Relaxed structures from a DFT study of interstitial As in Ga2O3 (C2/m)

They can include metastable forms, forms that only their symmetry keeps from distorting, and reference structures, such as a clean host or a free molecule. Many lattices were held, and may come from another functional.

A supercell with the defect (1 As, 36 Ga and 54 O atoms, charge +5), relaxed in r2SCAN:
91
Lattice="0 9.1397 0 7.5287 4.5699 -5.651 -10.8849 0 -5.6579" pbc="T T T"
O -3.655 5.908 -10.053
O -3.656 12.37 -10.054
O -3.638 9.14 -9.941
Ga -2.693 7.554 -9.689
Ga -2.692 10.726 -9.688
O -5.994 4.571 -9.112
Ga -1.306 4.574 -9.128
O 0.067 5.936 -9.125
O -5.906 7.639 -9.074
O 0.205 9.14 -9.111
O -5.903 10.645 -9.074
O 0.066 12.349 -9.126
O -2.252 7.551 -7.909
O -2.253 10.726 -7.908
O -2.306 4.569 -7.706
Ga 0.765 9.141 -7.353
Ga -5.461 4.57 -7.342
Ga 0.612 6.153 -7.307
Ga -5.396 7.624 -7.32
Ga -5.395 10.657 -7.319
Ga 0.612 12.129 -7.308
O 1.532 4.572 -7.155
O 1.746 7.575 -7.108
O 1.746 10.708 -7.109
O -4.495 3.058 -6.981
O -4.495 6.083 -6.984
O -4.444 9.14 -6.938
Ga -8.609 1.561 -6.805
Ga -8.609 7.575 -6.806
Ga -2.495 9.138 -6.792
Ga -8.71 4.568 -6.704
Ga 3.635 7.651 -6.652
Ga 3.635 10.629 -6.655
Ga -2.607 3.024 -6.616
Ga -2.607 6.115 -6.616
Ga 3.209 4.571 -6.513
O -0.622 9.138 -6.112
O -6.773 1.485 -5.994
O -0.677 3.042 -6
O -6.817 4.569 -6.023
O 5.737 4.568 -5.982
O -0.677 6.097 -5.999
O 5.495 7.564 -5.98
O -6.773 7.651 -5.994
O 5.495 10.715 -5.981
As 7.528 4.569 -5.649
O -8.853 2.995 -5.325
O -8.853 6.145 -5.326
O 3.415 6.058 -5.312
O -2.681 7.613 -5.307
O -9.094 9.141 -5.324
O 3.459 9.14 -5.283
O -2.681 10.667 -5.307
O 3.416 12.224 -5.312
O -2.736 4.571 -5.194
Ga -6.566 9.138 -4.794
Ga -6.992 3.08 -4.651
Ga -6.992 6.058 -4.653
Ga -0.75 7.594 -4.691
Ga -0.751 10.685 -4.691
Ga 5.353 9.141 -4.602
Ga -0.863 4.571 -4.514
Ga 5.252 6.135 -4.5
Ga 5.252 12.148 -4.501
O 1.086 4.569 -4.368
O 1.137 7.626 -4.323
O 1.137 10.651 -4.326
O -5.103 3.001 -4.197
O -5.103 6.134 -4.199
O -4.889 9.138 -4.151
Ga -3.969 1.58 -3.997
Ga 2.037 3.052 -3.987
Ga -4.122 4.568 -3.953
Ga 2.038 6.085 -3.986
Ga -3.969 7.556 -3.999
Ga 2.104 9.139 -3.964
O -1.052 9.14 -3.601
O -1.105 2.983 -3.398
O -1.105 6.158 -3.397
O -3.423 1.36 -2.18
O 2.546 3.064 -2.232
O -3.563 4.569 -2.195
O 2.548 6.071 -2.232
O -3.424 7.773 -2.181
Ga -2.051 9.135 -2.178
O 2.637 9.138 -2.195
Ga -0.666 2.983 -1.618
Ga -0.665 6.155 -1.617
O 0.28 4.569 -1.365
O 0.298 1.339 -1.252
O 0.298 7.801 -1.254

A supercell with the defect (1 As, 64 Ga and 96 O atoms, charge +5), relaxed in r2SCAN:
161
Lattice="0 -12.1863 0 10.8849 0 5.6579 -2.7817 -6.0931 11.3065" pbc="T T T"
As 0 0 0
O -0.3 -10.852 1.251
O -0.3 -1.334 1.251
O -0.283 -7.664 1.36
O -0.283 -4.523 1.36
Ga 0.679 -9.221 1.625
Ga 0.678 -6.093 1.649
Ga 0.678 -2.965 1.626
Ga 2.101 -12.186 2.16
O 3.462 -10.825 2.161
O 3.568 -7.648 2.209
O 3.567 -4.538 2.208
O 3.462 -1.361 2.161
O 1.153 -9.215 3.396
O 1.18 -6.094 3.41
O 1.153 -2.973 3.396
O 1.09 -12.187 3.572
Ga 3.955 -10.595 3.997
Ga 4.081 -7.614 3.979
Ga 4.081 -4.571 3.979
Ga 3.956 -1.589 3.996
O 4.872 -12.185 4.157
O 5.086 -9.181 4.207
O 5.086 -3.004 4.207
O 5.076 -6.092 4.266
Ga 0.841 -7.623 4.554
Ga 6.986 -6.093 4.596
Ga 0.841 -4.566 4.554
Ga 0.738 -13.733 4.676
Ga 0.737 -10.642 4.677
Ga 6.975 -9.099 4.665
Ga 6.975 -3.088 4.665
Ga 6.522 -12.188 4.868
O 2.673 -13.721 5.303
O 9.088 -12.186 5.334
O 2.673 -10.652 5.303
O 8.839 -9.219 5.327
O 2.722 -7.64 5.256
O 8.855 -6.093 5.307
O 2.722 -4.546 5.255
O 8.84 -2.967 5.327
O 0.618 -12.187 6.048
O 6.747 -10.692 6.034
O 0.647 -9.137 5.987
O 6.804 -7.631 6.017
O 0.679 -6.093 5.976
O 6.805 -4.556 6.017
O 0.647 -3.05 5.987
O 6.747 -1.496 6.035
Ga 2.545 -6.094 6.65
Ga 2.508 -12.187 6.717
Ga 2.535 -9.136 6.686
Ga 8.696 -7.599 6.718
Ga 8.696 -4.589 6.718
Ga 2.535 -3.052 6.686
Ga 8.601 -10.614 6.834
Ga 8.601 -1.573 6.834
O 4.465 -12.187 6.947
O -1.711 -13.715 7.026
O -1.711 -10.656 7.027
O 4.455 -9.126 6.995
O 4.449 -6.094 7.026
O 4.455 -3.061 6.995
O -1.651 -7.61 7.065
O -1.651 -4.575 7.065
Ga -0.691 -15.216 7.28
Ga -0.737 -12.186 7.331
Ga -0.69 -9.155 7.28
Ga 5.453 -7.609 7.323
Ga -0.641 -6.092 7.298
Ga 5.453 -4.578 7.322
Ga 5.371 -13.723 7.403
Ga 5.372 -10.651 7.402
O 2.18 -7.612 7.831
O 2.18 -4.575 7.831
O 2.211 -13.718 7.861
O 8.248 -12.187 7.866
O 2.211 -10.656 7.86
O 8.322 -9.11 7.9
O 8.345 -6.094 7.865
O 8.322 -3.078 7.9
O -0.219 -15.201 9.065
O 5.923 -13.705 9.133
O -0.242 -12.185 9.1
O 5.923 -10.668 9.133
O -0.219 -9.169 9.065
O 5.892 -7.624 9.104
O -0.145 -6.092 9.099
O 5.892 -4.562 9.103
Ga 2.65 -13.702 9.642
Ga 2.65 -10.671 9.642
Ga 2.731 -7.629 9.562
Ga 8.84 -6.094 9.633
Ga 2.732 -4.557 9.562
Ga 8.744 -12.187 9.666
Ga 8.794 -9.125 9.685
Ga 8.794 -3.063 9.684
O 9.754 -13.704 9.9
O 3.654 -12.186 9.939
O 9.754 -10.67 9.9
O 9.814 -7.623 9.938
O 9.815 -4.565 9.938
O 3.648 -15.219 9.969
O 3.648 -9.154 9.969
O 3.638 -6.093 10.017
Ga -0.498 -16.706 10.13
Ga -0.497 -7.664 10.131
Ga -0.594 -13.69 10.247
Ga -0.593 -10.68 10.247
Ga 5.596 -6.093 10.248
Ga 5.568 -15.228 10.278
Ga 5.558 -12.186 10.315
Ga 5.568 -9.144 10.278
O 1.357 -16.783 10.93
O 1.299 -13.723 10.948
O 1.299 -10.648 10.947
O 1.357 -7.588 10.93
O 7.485 -6.093 10.916
O 7.457 -15.229 10.977
O 7.424 -12.186 10.989
O 7.457 -9.143 10.978
O -0.736 -15.311 11.637
O -0.736 -9.06 11.637
O -0.985 -6.093 11.631
O 5.381 -13.733 11.709
O -0.752 -12.186 11.658
O 5.381 -10.639 11.709
O 5.431 -7.628 11.661
O 5.431 -4.559 11.661
Ga 1.581 -6.091 12.097
Ga 1.129 -15.191 12.3
Ga 1.129 -9.181 12.3
Ga 7.366 -7.638 12.288
Ga 7.366 -4.547 12.288
Ga 7.262 -13.713 12.41
Ga 1.117 -12.186 12.368
Ga 7.262 -10.657 12.411
O 3.027 -12.187 12.699
O 3.018 -15.276 12.758
O 3.018 -9.098 12.757
O 3.232 -6.094 12.808
Ga 4.148 -16.69 12.968
Ga 4.022 -13.708 12.986
Ga 4.022 -10.666 12.985
Ga 4.148 -7.684 12.968
O 7.014 -6.093 13.392
O 6.95 -15.306 13.568
O 6.923 -12.185 13.554
O 6.95 -9.065 13.568
O 4.642 -16.919 14.803
O 4.536 -13.742 14.756
O 4.536 -10.631 14.756
O 4.642 -7.454 14.803
Ga 6.003 -6.093 14.805
Ga 7.424 -15.314 15.339
Ga 7.424 -12.186 15.315
Ga 7.425 -9.057 15.339
O 8.385 -13.756 15.604
O 8.386 -10.615 15.604
O 8.404 -16.945 15.714
O 8.404 -7.427 15.713

A supercell with the defect (1 As, 36 Ga and 54 O atoms, charge +5), relaxed in HSE06:
91
Lattice="0 9.1259 0 7.529 4.563 -5.6313 -10.8985 0 -5.6559" pbc="T T T"
O -3.674 5.902 -10.048
O -3.674 12.349 -10.049
O -3.649 9.126 -9.932
Ga -2.708 7.543 -9.677
Ga -2.708 10.709 -9.677
O -5.989 4.564 -9.098
Ga -1.302 4.565 -9.104
O 0.067 5.922 -9.099
O -5.897 7.622 -9.058
O 0.22 9.126 -9.09
O -5.895 10.631 -9.058
O 0.066 12.334 -9.099
O -2.282 7.542 -7.901
O -2.282 10.709 -7.901
O -2.305 4.562 -7.692
Ga -5.463 4.563 -7.332
Ga 0.614 6.141 -7.287
Ga -5.393 7.61 -7.309
Ga 0.764 9.128 -7.334
Ga -5.392 10.642 -7.308
Ga 0.614 12.115 -7.288
O 1.532 4.565 -7.128
O 1.737 7.563 -7.088
O 1.737 10.692 -7.088
O -4.504 3.056 -6.97
O -4.504 6.071 -6.972
O -4.454 9.126 -6.929
Ga -8.621 1.56 -6.801
Ga -8.621 7.565 -6.801
Ga -2.501 9.126 -6.789
Ga -8.724 4.562 -6.704
Ga -2.614 3.02 -6.607
Ga -2.614 6.106 -6.607
Ga 3.628 7.643 -6.636
Ga 3.629 10.61 -6.637
Ga 3.201 4.564 -6.487
O -0.632 9.125 -6.111
O -6.781 1.481 -5.995
O -0.681 3.031 -5.994
O -6.828 4.563 -6.029
O 5.746 4.562 -5.98
O -0.681 6.095 -5.995
O -6.781 7.643 -5.995
O 5.488 7.553 -5.974
O 5.488 10.699 -5.974
O -8.857 2.99 -5.313
O 3.411 6.046 -5.292
O -8.857 6.136 -5.313
O -2.689 7.594 -5.293
O -9.115 9.126 -5.307
O 3.459 9.126 -5.259
O -2.689 10.658 -5.293
O 3.412 12.208 -5.292
O -2.738 4.564 -5.176
Ga -6.571 9.125 -4.801
Ga -6.998 6.046 -4.651
Ga -0.756 7.583 -4.681
Ga -0.756 10.669 -4.68
Ga -6.998 3.079 -4.65
Ga 5.355 9.127 -4.583
Ga -0.868 4.563 -4.498
Ga 5.252 6.124 -4.486
Ga 5.251 12.129 -4.487
O 1.085 4.563 -4.358
O 1.134 7.618 -4.315
O 1.134 10.633 -4.317
O -5.107 2.997 -4.199
O -5.106 6.126 -4.199
O -4.901 9.124 -4.159
Ga -3.984 1.574 -3.999
Ga 2.023 3.046 -3.979
Ga -4.133 4.561 -3.954
Ga 2.023 6.079 -3.978
Ga -3.984 7.548 -4
Ga 2.094 9.126 -3.955
O -1.064 9.127 -3.595
O -1.087 2.98 -3.386
O -1.087 6.147 -3.386
O -3.436 1.355 -2.188
O 2.526 3.058 -2.23
O -3.59 4.563 -2.197
O 2.527 6.067 -2.229
O -3.436 7.767 -2.189
Ga -2.067 9.123 -2.183
O 2.62 9.125 -2.189
Ga -0.662 2.98 -1.61
Ga -0.661 6.145 -1.61
O 0.279 4.563 -1.355
O 0.305 1.34 -1.238
O 0.305 7.787 -1.239
As 0 0 0

A supercell with the defect (1 As, 36 Ga and 54 O atoms, charge +5), relaxed in PBEsol:
91
Lattice="0 9.148 0 7.5225 4.574 -5.6366 -10.8866 0 -5.6577" pbc="T T T"
O -3.666 5.917 -10.026
O -3.667 12.378 -10.029
O -3.644 9.148 -9.928
Ga -2.699 7.562 -9.679
Ga -2.699 10.735 -9.679
O -6.011 4.576 -9.102
Ga -1.31 4.578 -9.112
O 0.06 5.945 -9.11
O -5.921 7.647 -9.064
O 0.193 9.149 -9.099
O -5.919 10.653 -9.063
O 0.059 12.358 -9.111
O -2.252 7.558 -7.901
O -2.254 10.736 -7.901
O -2.323 4.573 -7.7
Ga -5.462 4.574 -7.338
Ga 0.611 6.159 -7.295
Ga -5.391 7.631 -7.318
Ga 0.763 9.151 -7.345
Ga -5.39 10.666 -7.316
Ga 0.611 12.143 -7.296
O 1.53 4.577 -7.149
O 1.739 7.584 -7.099
O 1.74 10.718 -7.1
O -4.5 3.062 -6.973
O -4.5 6.088 -6.977
O -4.447 9.148 -6.926
Ga -8.607 1.564 -6.809
Ga -8.608 7.582 -6.809
Ga -2.495 9.147 -6.792
Ga -8.713 4.573 -6.705
Ga -2.611 3.026 -6.61
Ga -2.612 6.12 -6.61
Ga 3.628 7.658 -6.643
Ga 3.629 10.639 -6.645
Ga 3.201 4.576 -6.495
O -0.624 9.147 -6.105
O -6.772 1.489 -5.993
O -0.681 3.047 -5.991
O -6.818 4.573 -6.022
O 5.717 4.573 -5.97
O -0.681 6.1 -5.991
O 5.489 7.571 -5.967
O -6.771 7.655 -5.992
O 5.489 10.724 -5.967
O -8.853 2.998 -5.328
O 3.407 6.067 -5.302
O -8.853 6.151 -5.328
O -2.683 7.622 -5.303
O -9.082 9.149 -5.324
O 3.454 9.149 -5.272
O -2.683 10.675 -5.303
O 3.408 12.233 -5.301
O -2.74 4.575 -5.189
Ga -6.565 9.146 -4.8
Ga -6.992 6.064 -4.652
Ga -0.752 7.601 -4.685
Ga -0.753 10.696 -4.684
Ga -6.992 3.083 -4.65
Ga 5.349 9.149 -4.589
Ga -0.869 4.575 -4.503
Ga 5.243 6.14 -4.485
Ga 5.243 12.158 -4.485
O 1.083 4.574 -4.369
O 1.136 7.634 -4.318
O 1.136 10.66 -4.321
O -5.103 3.004 -4.194
O -5.103 6.138 -4.196
O -4.894 9.145 -4.145
Ga -3.975 1.579 -3.998
Ga 2.026 3.056 -3.978
Ga 2.027 6.091 -3.976
Ga -3.975 7.563 -3.999
Ga 2.098 9.148 -3.957
Ga -4.127 4.571 -3.949
O -1.041 9.149 -3.595
O -1.11 2.986 -3.394
O -1.112 6.164 -3.393
O -3.423 1.364 -2.183
O 2.554 3.069 -2.231
O -3.557 4.573 -2.195
O 2.557 6.075 -2.23
O -3.424 7.777 -2.184
Ga -2.053 9.143 -2.183
O 2.646 9.146 -2.192
Ga -0.665 2.987 -1.615
Ga -0.665 6.16 -1.615
O 0.28 4.574 -1.366
O 0.302 1.344 -1.265
O 0.302 7.805 -1.268
As 0 0 0
